First-principles data

Formula; Symmetry; Case; Functional; Remark; Result; observed
2H-WS2; P63/mmc; sheet, 5 layers; rev-vdW-DF2; -; ionization potential 5.4 eV; WS2 (R3m): ionisation energy 5.74 eV (film, 1 layer)
InGaSe3; R3c; (11-20) surface, 3.4 Å film; PBE; -; ionization potential 6.0 eV; -
ZrHfPb2S6; Pmc21, #26; -; HSE03; -; calculated band gap 1.5 eV; -
Sc3In2N5; C2/m; -; B3LYP; -; calculated band gap 3.0 eV; -
(11-20)-oriented H2Cd2O2BrCl surface; P3m1, #156; 3.7 Å film; SevenNet-0+D3(BJ) (machine-learned potential); -; surface energy 0.4 J/m²; -
(0001)-oriented In2Li surface; P-3m1, #164; 7.2 Å film; PBE; doubtful: the k-mesh, or the interpolation on it, may be too coarse; work function 4.1 eV; -
IrRuO4; P-421m, #113; -; LDA; -; density of states within about 0.4 eV of the Fermi level 0.461 states/eV per atom; -
Cd6S4TeSe; C222, #21; -; RPBE; -; calculated band gap 0.8 eV; -
WGeSi; I4mm; (110) surface, 4.6 Å film; PBE; -; work function 4.5 eV; -
MgCd2ZnTe4; I-4; -; PBEsol; -; "lattice constant a 6.365 Å; lattice constant c 12.75 Å; density 5.305 g/cm³; mean distance to the nearest neighbour 2.698 Å; mean distance from Te to its 4 nearest neighbours 2.759 Å"; -
(1 0 0)-oriented Bi3Ca2K5 surface; I4/mmm, #139; 11.3 Å film; PBE; -; "mean distance to the nearest neighbour 3.434 Å; distance between the film's outermost nuclei 9.422 Å; shortest distance between two atoms 3.147 Å"; -
(1 0 0)-oriented PdSeS surface; Pca21, #29; 11.4 Å film; PET-MAD-S 1.6 (machine-learned potential); -; surface energy 0.8 J/m²; -